First-principles data

a (010)-oriented BiSb$_{3}$SeTe$_{5}$ surface (space group Cm, No. 8) (slab thickness = 6.4 Å) was studied in HSE06+D3(BJ)-ATM, where its theoretical band gap equals 0.00 eV.
Li2BrCl (space group P4/mmm) was studied in HSEsol, where its theoretical band gap equals 6.61 eV.
Within TPSS, a sheet of GeSb$_{2}$Se$_{2}$Te$_{2}$ (space group R3m, No. 160) (thickness 1 layer) is found to have a theoretical band gap of 0.20 eV.
Within HSE06, a (11$\bar{2}$0)-oriented ordered Zn$_{0.5}$Hg$_{0.5}$Se$_{0.5}$Te$_{0.5}$ surface (space group R3m, No. 160) (slab thickness = 6.4 Å) is found to have a theoretical band gap of 1.94 eV.
The (11-20) surface of AlVC2 (space group P3m1) (8.5 Å film) was studied in PBE (remark: doubtful: the gap is so narrow that the bands may be crossed or inverted), where its theoretical band gap equals 0.14 eV.
Within PBE, a (010)-oriented ordered Ta$_{0.5}$Nb$_{0.5}$Al$_{3}$ surface (space group C2/m, No. 12) (slab thickness = 9.6 Å) is found to have a theoretical band gap of 0.00 eV.
Within PBE, a (11$\bar{2}$0)-oriented SnSi$_{5}$ surface (space group P3m1, No. 156) (d$_{slab}$ = 4.0 Å, hydrogen termination) is found to have a theoretical band gap of 2.07 eV.
Within r²SCAN, a (010)-oriented AlNbO$_{4}$ surface (space group Pbcn, No. 60) (slab thickness = 16.9 Å) is found to have a theoretical band gap of 3.10 eV.
A sheet of Ga2TeSe (space group R3m) (2 layers) was studied in LDA, where its theoretical band gap equals 0.80 eV. As measured, GaTe0.5Se0.5 (alloy, monoclinic, C2/m) has a band gap of 1.8 eV (nanostructure, photoluminescence).
ordered Hf$_{1.5}$Zr$_{0.5}$O$_{2}$STe (space group P1, No. 1) was studied in r²SCAN, where its theoretical band gap equals 2.05 eV.
a (10$\bar{1}$0)-oriented PtSeTe surface (space group P$\bar{3}$m1, No. 164) (slab thickness = 10.2 Å) was studied in PBE, where its theoretical band gap equals 0.00 eV.
Within HSE06@PBE, a sheet of Sb2S3 (space group R-3m) (3 layers) is found to have a theoretical band gap of 0.72 eV. Measurements on bulk Sb2S3 (antimonite, Pnma) find a band gap of 1.7 eV.
Hf$_{2}$ZrS$_{6}$ (space group R$\bar{3}$, No. 148) was studied in PBE, where its theoretical band gap equals 0.77 eV.
CdSb$_{4}$ (space group P2$_{1}$/c, No. 14) was studied in LDA, where its theoretical band gap equals 0.00 eV.
Within PBE+D3+SOC, a sheet of h-GaTe (2 ML) is found to have a theoretical band gap of 0.71 eV. Measurements on GaTe (P63/mmc) find a smallest direct gap of 1.45 eV (film, optical transmission).
a (110)-oriented cubic VFeSb surface (slab thickness = 4.1 Å) was studied in WC (remark: doubtful), where its theoretical band gap equals 0.00 eV.
Within rev-vdW-DF2, a (100) film of ZnO (with a thickness of about 11 Å) is found to have a theoretical band gap of 1.01 eV.
A sheet of TaSTe (space group R3m, No. 160) (3 ML) was studied in LDA, where its theoretical band gap equals 0.00 eV.
rhombohedral BN was studied in rev-vdW-DF2, where its theoretical band gap equals 4.09 eV. Experiment gives it an optical gap of 5.95 eV (3-layer polytype, 8 K, micro-photoluminescence).
Within PBEsol+D3, orthorhombic SiP is found to have a theoretical band gap of 0.89 eV. In the lab, SiP (Cmc21) shows a band gap of 1.71 eV.
Within HSE06, the (101) surface of Li2PdH4 (space group I4/mmm) (7.4 Å film) is found to have a theoretical band gap of 3.04 eV.
Within HSE06, Na4TiSnO6 (space group C2) is found to have a theoretical band gap of 4.71 eV.
Within LDA (VWN), a (001) film of Fe (ca. 9 Å thick, outermost iron exchanged for cobalt) is found to have a theoretical band gap of 0.00 eV.
Within LDA, a (010)-oriented TaTiO$_{4}$ surface (space group Cmmm, No. 65) (slab thickness = 10.2 Å) is found to have a theoretical band gap of 0.00 eV.
Sn$_{2}$Ge$_{2}$HfSi$_{3}$O$_{16}$ (space group Pmm2, No. 25) was studied in HSE06, where its theoretical band gap equals 4.01 eV.
ScB12 (space group Fm-3m) was studied in PBEsol, where its theoretical band gap equals 0.00 eV. In experiments on ScB12 (phase not stated), the band gap is 0 eV (a metal, no gap).
NdOI (space group P4/nmm, No. 129) was studied in HSE06, where its theoretical band gap equals 3.50 eV.
Within GW (G0W0@PBE), WMoSeTe2S (space group P3m1) (remark: doubtful) is found to have a theoretical band gap of 0.96 eV.
Within PBE, the (100) surface of W3Ge2Si4 (space group C2/m) (5.9 Å film) is found to have a theoretical band gap of 0.00 eV.
Within PBE, the (100) surface of MgZnF4 (space group Cmmm) (13.4 Å film) is found to have a theoretical band gap of 4.28 eV.
Within revPBE, Ta3CP2 (space group R32) is found to have a theoretical band gap of 0.00 eV.
Within r²SCAN, the (100) surface of TiSnO4 (space group I-4m2) (5.7 Å film) is found to have a theoretical band gap of 2.54 eV.